r2SCAN run on ilmenite-type lithium tantalate finished: calculated electronic band gap = 4.98 eV; vs observed: LiTaO3 (R3c): optical gap 4.64 eV (single crystal, optical absorption)
r2SCAN+U run on TlMnZrF7 in Cmcm finished: cell volume per atom = 15.2 Å³ per atom; vs observed: TlMnZrF7 (P21/m): volume 15.17 Å³/atom (293 K, diffraction)
HSE06 run on molybdenum trichloride in C2/m, #12 finished: heat of formation = -1.14 eV/atom; vs observed: MoCl3 (monoclinic): formation enthalpy -393 kJ/mol (298 K)
r2SCAN run on lithium metasilicate in C222_1, #20 finished: r2SCAN electronic dielectric constant = 2.59
r2SCAN run on ZrVGe in I4/mmm finished: volumetric mass density = 6.94 g cm⁻³, cohesive energy (E_coh) = 5.50 eV/atom, total DOS at the Fermi energy = 0.338 per eV per atom
HSE06 run on LiAsF6 in R-3 finished: heat of formation = -2.50 eV/atom
r2SCAN run on fluoroperovskite cesium calcium fluoride finished: heat of formation = -3.74 eV/atom
r2SCAN run on Rh3Y2Ge in R-3m, #166 finished: volumetric mass density = 8.77 g cm⁻³, signed distance to the hull of all other phases (positive above) = -13 meV atom⁻¹, cohesive energy (E_coh) = 5.67 eV/atom, total DOS at the Fermi energy = 0.53 per eV per atom
HSE06 run on AuRbBr3 in C2/m, #12 finished: calculated direct band gap = 0.85 eV
r2SCAN run on lithium orthoplumbate in Cmcm, #63 finished: heat of formation = -1.74 eV/atom
r2SCAN run on Na3OsO6H2 in P2_1/m, #11 finished: heat of formation = -1.46 eV/atom
r2SCAN run on TiNi2Si2 in I4/mmm, no spin finished: heat of formation = -0.65 eV/atom